Calculated properties

Sb2AsSe2 (C2/m) / r2SCAN+D4 / K0 30 GPa
Na2SO3 (disodium sulfite) (P-3) / r2SCAN+U+rVV10 / a-axis lattice thermal conductivity κ_lat at 300 K (r2SCAN+U, phonon BTE) 1.47 W/(m·K) / b-axis lattice thermal conductivity κl at T = 300 K from Boltzmann transport theory at the r²SCAN+U level 1.47 W/(m·K) / κph ∥ c (300 K, BTE, r2SCAN with Hubbard U) 1.05 W/(m·K) / four-phonon scattering fraction for heat-carrying modes at 300 K from the Boltzmann transport equation with r2SCAN+U 36.1 % / Λ50 (r2SCAN+U phonon BTE, 300 K) 5.3 nm / κl,avg (300 K, isotopically pure, BTE, r²SCAN+U) 1.33 W/(m·K)
Hf2Ge (I4/mcm) / Eliashberg theory (on r2SCAN's linear response, with PBEsol's spin-orbit correction) / Sommerfeld constant from r2SCAN with any spin-orbit coupling correction included 3.96 mJ/(mol K²) / r2SCAN superconducting critical temperature from the anisotropic Eliashberg equations with any spin–orbit coupling (SOC) correction applied 0.0 K / λ 0.29 / isotropic Migdal–Eliashberg critical temperature 0.0 K / λ⟨ω²⟩ (r2SCAN, with any SOC correction) 76 meV² / Allen-Dynes logarithmic average frequency ωln (r2SCAN, any SOC correction included) 14.4 meV
Ca4GaSn3 (Pmm2) / r²SCAN / atomic volume 29.4 Å³/atom
FeCo5 (Cmmm), (131)-oriented surface / r²SCAN / specific surface energy 2.47 J/m2
K2CuP (Cmcm), (110)-oriented surface / r²SCAN / specific surface energy 0.41 J/m2
SrSiN2 (P21/c), (100) surface / r²SCAN / specific surface energy 0.67 J/m2
α-Fe2O3 (R-3c) / r2SCAN+U (remark: without LO-TO splitting) / highest-frequency Γ mode without LO–TO splitting 661 cm^-1 [observed: highest zone-centre phonon = 610 cm⁻¹ (corundum-type alpha, powder, Raman spectroscopy)]
InAl2N3 (P63mc), (10-10)-oriented surface / r²SCAN / ionization energy 4.73 eV
NbWMo (Fmm2), (113)-oriented surface / r²SCAN / specific surface energy 2.98 J/m2
Ta2V3Si (P63/mmc) / revTPSS / magnetic moment 0.00 μB per atom
Cu2ZnSiTe3S (Cm) / HSE06 / magnetic moment 0.00 μB per atom